At the r²SCAN+U level, Ag2MnV2O7 in P-421m (remark: without LO-TO splitting) shows a highest phonon wavenumber at q = 0 (without LO–TO splitting) of 895 cm-1.
According to r²SCAN+rVV10, ScSbTe₃ in #160 (remark: without LO-TO splitting) has a highest phonon wavenumber at q = 0 (without LO–TO splitting) of 240 cm-1.
According to r²SCAN0, rhombohedral lanthanum aluminum oxide in #167 (remark: without LO-TO splitting) has a highest phonon wavenumber at q = 0 (without LO–TO splitting) of 795 cm-1.
According to HSEsol, MgSr₂Sb₂ in #36 (remark: without LO-TO splitting) has a highest phonon wavenumber at q = 0 (without LO–TO splitting) of 260 cm-1.
According to r2SCAN, wurtzite-derived Mg2SbN3 in Cmc21 (remark: without LO-TO splitting) has a highest phonon wavenumber at q = 0 (without LO–TO splitting) of 741 cm-1.
Measurements on MnGa2Se4 (I-4) find a highest zone-centre phonon of 255.3 cm⁻¹ (single crystal, 295 K, polarised Raman). According to r²SCAN+rVV10, defect chalcopyrite manganese selenogallate (remark: without LO-TO splitting) has a highest phonon wavenumber at q = 0 (without LO–TO splitting) of 252 cm-1.
At the r2SCAN level, HfSrGeO₅ in #15 (remark: without LO-TO splitting) shows a highest phonon wavenumber at q = 0 (without LO–TO splitting) of 867 cm-1.
At the r2SCAN level, Sr3CaO4 in Pm-3m (remark: without LO-TO splitting) shows a highest phonon wavenumber at q = 0 (without LO–TO splitting) of 348 cm-1.
According to r²SCAN+rVV10, GaEr₃S₆ in #36 (remark: without LO-TO splitting) has a highest phonon wavenumber at q = 0 (without LO–TO splitting) of 382 cm-1.
At the r²SCANh level, Rb3GaO3 in C2/m (remark: without LO-TO splitting) shows a highest phonon wavenumber at q = 0 (without LO–TO splitting) of 645 cm-1.
At the r²SCANh level, IGZO in #160 (remark: without LO-TO splitting) shows a highest phonon wavenumber at q = 0 (without LO–TO splitting) of 662 cm-1.
At the HSE06 level, BaPbAl4O8 in Pm (remark: without LO-TO splitting) shows a highest phonon wavenumber at q = 0 (without LO–TO splitting) of 890 cm-1.
At the r²SCAN+U level, MoV₃O₆ in #146 (remark: without LO-TO splitting) shows a highest phonon wavenumber at q = 0 (without LO–TO splitting) of 655 cm-1.
At the B3LYP level, SiSe in Cmcm (remark: without LO-TO splitting) shows a highest phonon wavenumber at q = 0 (without LO–TO splitting) of 514 cm-1.
At the r²SCAN+rVV10 level, FeBaF₄ in #36 (remark: without LO-TO splitting) shows a highest phonon wavenumber at q = 0 (without LO–TO splitting) of 499 cm-1.
At the r2SCAN level, zinc titanium nitride in #33 (remark: without LO-TO splitting) shows a highest phonon wavenumber at q = 0 (without LO–TO splitting) of 770 cm-1.
According to r²SCANh, LaCsO₂ in #194 (remark: without LO-TO splitting) has a highest phonon wavenumber at q = 0 (without LO–TO splitting) of 440 cm-1.
According to r2SCAN, Au₂La₄O₉ in #60 (remark: without LO-TO splitting) has a highest phonon wavenumber at q = 0 (without LO–TO splitting) of 637 cm-1.
At the r²SCANh level, BiLuO₃ in #161 (remark: without LO-TO splitting) shows a highest phonon wavenumber at q = 0 (without LO–TO splitting) of 648 cm-1.
According to r²SCAN+rVV10, ordered In₀.₇₅Al₀.₂₅Sb in #215 (remark: without LO-TO splitting) has a highest phonon wavenumber at q = 0 (without LO–TO splitting) of 296 cm-1.
At the r²SCAN+U level, CrFe₃Zn₂O₈ in #166 (remark: without LO-TO splitting) shows a highest phonon wavenumber at q = 0 (without LO–TO splitting) of 670 cm-1.
According to r2SCAN, NbO₅As in #85 (remark: without LO-TO splitting) has a highest phonon wavenumber at q = 0 (without LO–TO splitting) of 980 cm-1.
According to r²SCAN+U+rVV10, Mo₂MgO₄ in #227 (remark: without LO-TO splitting) has a highest phonon wavenumber at q = 0 (without LO–TO splitting) of 624 cm-1.
According to r2SCAN, YScB₂O₆ in #148 (remark: without LO-TO splitting) has a highest phonon wavenumber at q = 0 (without LO–TO splitting) of 1241 cm-1.